{"formula": "Sr4Sb2Te", "sg": "I-42d", "xc": "HSE", "theoretical Eg^dir [eV]": 2.00}
{"formula": "SrMnO(BO3)", "sg": "Pnma", "xc": "r2SCAN+U", "theoretical Eg^dir [eV]": 2.08}
{"formula": "NaCuMn3Se4", "sg": "P-43m", "xc": "HSE", "theoretical Eg^dir [eV]": 2.82}
{"formula": "lithium calcium aluminum fluoride (LiCAF)", "expt.": "optical gap = 11.07 eV (VUV absorption edge at 112 nm)", "xc": "HSE", "theoretical Eg^dir [eV]": 10.36}
{"formula": "GeSe (germanium monoselenide)", "sg": "Pmn21", "expt.": "GeSe (Pnma): smallest direct gap = 1.15 eV (single crystal, room-temperature absorption); GeSe (orthorhombic, Pnma): band gap = 1.16 eV", "xc": "HSE", "theoretical Eg^dir [eV]": 0.85, "theoretical band-gap energy (incl. SOC) [eV]": 0.75}
{"formula": "MoS3 (molybdenum trisulphide)", "sg": "P-1", "xc": "r2SCAN+rVV10", "theoretical Eg^dir [eV]": 1.37}
{"formula": "Na2Fe2F7", "sg": "Imma", "xc": "r2SCAN+U", "theoretical Eg^dir [eV]": 2.22}
{"formula": "K3TiMn2As3S", "sg": "Cm", "xc": "HSE", "theoretical Eg^dir [eV]": 1.57}
{"formula": "RbBe2(BO3)F2 (rubidium beryllium fluoroborate)", "sg": "R32", "expt.": "optical gap = 7.75 eV (UV absorption edge)", "xc": "HSE", "theoretical Eg^dir [eV]": 7.95}
{"formula": "MgV2O6 (magnesium metavanadate)", "sg": "C2/m", "xc": "HSE", "theoretical Eg^dir [eV]": 4.05}
{"formula": "Ca3TiOS4", "sg": "Pca21", "xc": "r²SCAN", "theoretical Eg^dir [eV]": 2.33}
{"formula": "CsSmSe2", "sg": "R-3m", "xc": "HSE", "remark": "4f levels left out", "theoretical Eg^dir [eV]": 3.21, "theoretical band-gap energy (incl. SOC) [eV]": 2.39}